Simulation summary

With r2SCAN+rVV10, we obtain for BaY2PdO5 (space group P4/mbm) a calculated band gap of 2.55 eV.

With DD-RSH-CAM with spin-orbit coupling, we obtain for SrLaAlTiO6 (space group R3) a calculated band gap of 5.81 eV.

With HSE06+D3, we obtain for BaIn2SiTeS5 (space group P3_1) a calculated band gap of 2.62 eV.

With HSE06 hybrid DFT, we obtain for Mg3ZnInSbTe4 (space group Cm) a calculated band gap of 2.07 eV.

Calculations on SrCu6HgIn6O14 (space group R-3) with HSE06 hybrid DFT yield a calculated band gap of 1.74 eV.

With r2SCAN meta-GGA, we obtain for CsBeSiH5 (space group C2/m) a calculated band gap of 3.62 eV.

Calculations on Sr4PdSe3 (space group P-6m2) with HSE06 hybrid DFT yield a calculated band gap of 0.34 eV.

With HSE06 hybrid DFT, we obtain for cubic SnWO4 a calculated band gap of 4.98 eV. Experimentally, it has a band gap of 2.7 eV (β (cubic), direct, approximate).

With r2SCAN meta-GGA, we obtain for BaTiN2 (space group Cmce) a calculated band gap of 1.61 eV.

With G0W0 with spin-orbit coupling, we obtain for CaPbCdF6 (space group P4/nmm) a calculated band gap of 5.71 eV.

Calculations on SnIrBr5 (space group P2_1) with r2SCAN meta-GGA yield a calculated band gap of 1.88 eV.

Calculations on Li59RhNb12O60 (space group P2/m) with HSE06 hybrid DFT yield a calculated band gap of 2.94 eV.

With GW (G₀W₀@r2SCAN), we obtain for normal spinel MgAl2O4 a calculated band gap of 8.77 eV.

Calculations on BaSe3S4 (space group P3) with HSE06 hybrid DFT yield a calculated band gap of 2.14 eV.

Calculations on Ca3WO6 (space group P2_1/c) with HSE06 hybrid DFT yield a calculated band gap of 4.70 eV. Experimentally, it has a band gap of 3.6 eV (powder, diffuse reflectance).

Calculations on Nb3W2Si3C (space group P6_3/mcm) with r2SCAN+rVV10 yield a calculated band gap of 0.00 eV.